{"formula": "ordered WSe1.5Te0.5", "sg": "P-3m1", "case": "P-3m1-ordered, unlike-pair fraction 6%", "xc": "PET-OMAD-S+D3(BJ) (machine-learned potential)", "mean atomic volume [A^3/atom]": 19.8}
{"formula": "Ba2TiRuO6", "sg": "P4/mmm", "case": "-1.5% biaxial strain in the (001) plane", "xc": "DFT-LDA", "remark": "doubtful", "maximum site-projected spin moment [Bohr magnetons]": 0.000}
{"formula": "lanthanum aluminum tantalum sulfide (LaAlTa2S8)", "sg": "Cm", "case": "under biaxial strain of -2% in the (001) plane", "xc": "HSE06@PBE", "calculated min. direct gap [eV]": 1.956}
{"formula": "NbW intermetallic", "sg": "Cmmm", "case": "+0.75% [010] uniaxial strain", "xc": "DFT (PBEsol)", "calculated band-gap energy [eV]": 0.00}
{"formula": "Ni2MgGe", "sg": "Fm-3m", "case": "on the lattice of Ni2MgSn", "xc": "DFT-LDA", "magnetic moment [Bohr magnetons per atom]": 0.00}
{"formula": "silver chromium disulfide (AgCrS2)", "sg": "R3m", "case": "ferromagnetic configuration", "xc": "AM05", "calculated band-gap energy [eV]": 0.47}
{"formula": "La2V2O7", "sg": "Fd-3m", "xc": "DFT (PBEsol)", "magnetic moment [Bohr magnetons per atom]": 0.18}
{"formula": "Al4BiAs2Sb", "sg": "R3m", "xc": "DFT-LDA", "heat of formation [eV atom⁻¹]": -0.24}
{"formula": "L10 FeNi", "xc": "LDA (VWN)", "magnetic moment [Bohr magnetons per atom]": 1.54, "measured": "Fe0.5Ni0.5 (alloy, Fm-3m): saturation moment per atom = 1.65 μB (magnetisation)"}
{"formula": "K2TaNbO6", "sg": "P4mm", "case": "-0.8% biaxial strain in the (001) plane", "xc": "DFT (PBE)", "remark": "doubtful", "directionally averaged hole effective mass (harmonic mean) [mₑ]": 1.528}
{"formula": "Ca2AlTaO6", "sg": "P4/mmm", "xc": "DFT (PBEsol)", "isotropic shear modulus μ (Hill approximation) [GPa]": 108.5, "Young's modulus E in the Hill approximation [GPa]": 273.0, "stiffness matrix element C11 [GPa]": 408.4, "stiffness matrix element C12 [GPa]": 90.48, "stiffness matrix element C13 [GPa]": 96.11}
{"formula": "lead zirconium nickel oxide (Pb2Zr2Ni3O8)", "sg": "I4/mmm", "xc": "DFT (PBE)", "magnetic moment [Bohr magnetons per atom]": 0.08}
{"formula": "niobium titanium oxide (NbTi3O8)", "sg": "Pmm2", "case": "[010], [100] shear strain component = +2.25%", "xc": "DFT (PBEsol)", "average nearest-neighbor distance [angstrom]": 1.869, "minimum first-shell distance around O [angstrom]": 1.791, "longest center-to-vertex distance in the O coordination polyhedron [angstrom]": 2.035}
{"formula": "ordered WS1.25Se0.75", "sg": "Pm", "case": "Pm-ordered, unlike-pair fraction 40%", "xc": "MACE-MPA-0+D3(BJ) (machine-learned potential)", "heat of formation [eV atom⁻¹]": -0.80}
{"formula": "Sn4AsF4Cl", "sg": "Cm", "case": "+1% biaxial strain in the (010) plane", "xc": "DFT-LDA", "calculated band-gap energy [eV]": 0.46}
{"formula": "niobium tungsten oxide (NbWO5)", "sg": "I4mm", "case": "at a pressure of 3 GPa", "xc": "DFT (PBEsol)", "a [angstrom]": 5.230, "cell parameter along the c axis [angstrom]": 9.171, "ρ [g/cc]": 4.722, "average nearest-neighbor distance [angstrom]": 1.862, "minimum first-shell distance around Nb [angstrom]": 1.883, "longest center-to-vertex distance in the Nb coordination polyhedron [angstrom]": 1.925}
{"formula": "D022 titanium trialuminide", "xc": "DFT-LDA", "average DOS within approximately ±0.2 eV of the Fermi level [states/eV per atom]": 0.431, "⟨vF⟩ [10⁵ m/s]": 4.594}
{"formula": "copper silver sulfide (AgCuS)", "sg": "Cmcm", "case": "under biaxial strain of +2.25% in the (100) plane", "xc": "DFT (PBEsol)", "remark": "doubtful", "strain along the (100) plane normal [%]": -2.072}
{"formula": "Ca3SiSe", "sg": "P3m1", "xc": "WC", "heat of formation [eV atom⁻¹]": -0.91}
{"formula": "gallium aluminum arsenide (GaAl5As6)", "sg": "Cm", "xc": "DFT (PBEsol)", "mean atomic volume [A^3/atom]": 22.9}
{"formula": "niobium molybdenum tungsten selenide (NbMo2WSe8)", "sg": "Pmm2", "xc": "rVV10", "mean atomic volume [A^3/atom]": 21.7}
{"formula": "tantalum iridium oxide (TaIrO4)", "sg": "P21/c", "xc": "DFT (PBE)", "remark": "doubtful: it includes the strain energy of another functional's geometry", "heat of formation [eV atom⁻¹]": -1.70}
{"formula": "4H-zinc monosulfide", "sg": "P63mc", "case": "input structure: variant 2 in space group P63mc", "xc": "Stillinger-Weber (force field)", "energy relative to the P63mc (form 1) phase [meV per atom]": -0.01}
{"formula": "CrTiCN", "sg": "P4/mmm", "xc": "DFT (PBEsol)", "stiffness matrix element C12 [GPa]": 225.0, "stiffness matrix element C13 [GPa]": 108.2, "stiffness matrix element C33 [GPa]": 532.8, "stiffness matrix element C44 [GPa]": 155.6, "maximum site-projected spin moment [Bohr magnetons]": 1.123, "isotropic Poisson ratio (VRH)": 0.226}